* CaMg5N6O2Ta2 (Imm2, no. 44): r2SCAN, for one domain at 0 K size of the longitudinal piezoelectric coefficient d along c 103.9 pC/N
* copper nickel titanium oxide Cu2NiTiO4 (P2/m, no. 10): r2SCAN+U calculated least direct gap 1.27 eV
* manganese iron oxide Mn2FeO3 (I-4m2, no. 119), temperature: 300: PET-OMat, anharmonic (SCPH), on a structure that the potential relaxed and DFT didn't anharmonicity σ, without zero-point motion, at 300 K by SCPH in a learned potential 0.39
* CsReO4 (I41/a): PBE0 calculated least direct gap 6.89 eV, density 4.75 g/cm³, energy above competing phases -222 meV/atom [lab value: CsReO4 (orthorhombic H0_4, Pnma): density 4.99 g/cm³]
* tungsten telluride WTe (P63/m, no. 176): r2SCAN+rVV10 magnetic moment 0.00 μB/atom
* scandium palladium silicide Sc2PdSi3 (P63/mmc, no. 194): DFT (r2SCAN) density 4.59 g/cm³, energy above competing phases 29 meV/atom, cohesive energy 5.17 eV/atom, states at Fermi level 0.27 per eV per atom
* Zr8Ta3SbO26 (Pnc2): DFT (PBEsol) density 7.41 g/cm³, energy above competing phases -7 meV/atom
* magnesium telluride (MgTe) (F-43m, no. 216): DFT (r2SCAN) bulk modulus 37 GPa
* Pd-Ag compound PdAg (P63/mmc, no. 194), (10-12) facet: DFT (r2SCAN) surface energy 1.32 J/m2
* AlB4P4N (R3m): DFT (r2SCAN) volume 11.6 Å³/atom
* gold scandium oxide Au3ScO6 (P-1, no. 2): hybrid DFT (HSE06) calculated band gap 2.54 eV
* Ca2F2O2 (C2/m, no. 12): r2SCAN+rVV10 bulk modulus 86 GPa
* Ni-Be-Ga compound Ni2Be2Ga (I4/mmm, no. 139): DFT (r2SCAN) magnetic moment 0.00 μB/atom
* sodium platinum oxide Na4Pt2O (I4/mmm, no. 139), (103) facet: DFT (r2SCAN) surface energy 0.57 J/m2
* magnesium selenide MgSe2 (Pnnm, no. 58), temperature: 300: DFT (r2SCAN) lattice thermal conductivity in its best direction at 300 K by the Boltzmann equation in r2SCAN 8.88 W/(m K), mean lattice thermal conductivity with one isotope of each element at 300 K by the Boltzmann equation in r2SCAN 7.14 W/(m K), share of the heat-carrying phonons' scattering that is by four-phonon collisions at 300 K by the Boltzmann equation in r2SCAN 11.3 %, free path beyond which half of the heat is carried at 300 K by the Boltzmann equation in r2SCAN 27.9 nm, lattice thermal conductivity along a at 300 K by the Boltzmann equation in r2SCAN 6.32 W/(m K), lattice thermal conductivity along b at 300 K by the Boltzmann equation in r2SCAN 5.26 W/(m K)
* BGeK3S5 (P-1, no. 2), temperature: 300: Boltzmann equation in r2SCAN mean width of the phonons, as a share of their frequency, at 300 K by the Boltzmann equation in r2SCAN 9.99 %
* MgV2S4 (Pnnm): r2SCAN+rVV10 with independent particles and HSE06's gap, at long wavelengths long-wave birefringence by independent particles 0.923, long-wave refractive index by independent particles 3.40
* silver tantalum telluride Ag3TaTe4 (P-43m, no. 215), temperature: 300: Boltzmann equation in PET-MAD, on a structure that the potential relaxed and DFT didn't mean lattice thermal conductivity at 300 K by the Boltzmann equation in a learned potential 0.70 W/(m K), lattice thermal conductivity in its best direction at 300 K by the Boltzmann equation in a learned potential 0.70 W/(m K), lattice thermal conductivity in its worst direction at 300 K by the Boltzmann equation in a learned potential 0.70 W/(m K), ratio of the best direction's lattice thermal conductivity to the worst's at 300 K by the Boltzmann equation in a learned potential 1.00, mean lattice thermal conductivity with one isotope of each element at 300 K by the Boltzmann equation in a learned potential 0.70 W/(m K), mean width of the phonons, as a share of their frequency, at 300 K by the Boltzmann equation in a learned potential 4.92 %
* TiNiSn (F-43m), temperature: 300: Boltzmann equation in PET-MAD, on a structure that the potential relaxed and DFT didn't mean lattice thermal conductivity at 300 K by the Boltzmann equation in a learned potential 16.91 W/(m K), lattice thermal conductivity in its best direction at 300 K by the Boltzmann equation in a learned potential 16.91 W/(m K), lattice thermal conductivity in its worst direction at 300 K by the Boltzmann equation in a learned potential 16.91 W/(m K), ratio of the best direction's lattice thermal conductivity to the worst's at 300 K by the Boltzmann equation in a learned potential 1.00, mean lattice thermal conductivity with one isotope of each element at 300 K by the Boltzmann equation in a learned potential 17.90 W/(m K), mean width of the phonons, as a share of their frequency, at 300 K by the Boltzmann equation in a learned potential 0.58 % [lab value: thermal conductivity 7 W/(m K) (half-Heusler, 298 K, as cast, total)]
* Dy6ZnTiO12 (Cm): DFT (r2SCAN) shear modulus 64 GPa, Young's modulus 169 GPa
* GaHfNbO6 (P21/c): hybrid DFT (HSE06) formation energy -2.80 eV/atom
* BaLiO12Si4V2 (P21/m, no. 11): r2SCAN+U volume 11.3 Å³/atom
* M-yttrium orthotantalate: DFT (r2SCAN) lattice thermal conductivity in its best direction at 300 K by the Boltzmann equation in r2SCAN 6.47 W/(m K)
* P4Sn2TeZn3 (Cmc21, no. 36): r2SCAN+rVV10 density 4.87 g/cm³, energy above competing phases 22 meV/atom, cohesive energy 3.16 eV/atom
* potassium strontium tantalum oxide KSr3Ta4O12 (P4/mmm, no. 123): DFT (r2SCAN) density 7.78 g/cm³, energy above competing phases 29 meV/atom, cohesive energy 6.72 eV/atom, states at Fermi level 0.20 per eV per atom
* scandium gallium oxide ScGaO3 (R3m, no. 160), temperature: 300: DFT (r2SCAN) lattice thermal conductivity in its best direction at 300 K by the Boltzmann equation in r2SCAN 15.10 W/(m K), mean lattice thermal conductivity with one isotope of each element at 300 K by the Boltzmann equation in r2SCAN 13.95 W/(m K), share of the heat-carrying phonons' scattering that is by four-phonon collisions at 300 K by the Boltzmann equation in r2SCAN 7.0 %, free path beyond which half of the heat is carried at 300 K by the Boltzmann equation in r2SCAN 50.1 nm, lattice thermal conductivity along a at 300 K by the Boltzmann equation in r2SCAN 15.10 W/(m K), lattice thermal conductivity along b at 300 K by the Boltzmann equation in r2SCAN 15.10 W/(m K)
* bismuth gallium oxide BiGa2O6 (P42/mnm, no. 136): DFT (r2SCAN) bulk modulus 183 GPa
* lead(II) titanate (PbTiO3) (Pbam, no. 55): r2SCANh volume 12.2 Å³/atom [lab value: PbTiO3 (P4mm): volume 12.67 Å³/atom (158 K, diffraction)]
* Ba6O21SbTlZr6 (R-3, no. 148), (40-41) facet: DFT (r2SCAN) surface energy 1.33 J/m2
* CO7SiY2 (P-1, no. 2): DFT (r2SCAN) density 4.36 g/cm³, energy above competing phases -25 meV/atom, cohesive energy 6.79 eV/atom [lab value: density 4.47 g/cm³ (iimoriite-(Y), measured specific gravity, natural mineral)]
* BaVO3 (P63/mmc): DFT (r2SCAN) volume 13.0 Å³/atom
* Mg2Ti3O8 (P31c): r2SCANh formation energy -3.25 eV/atom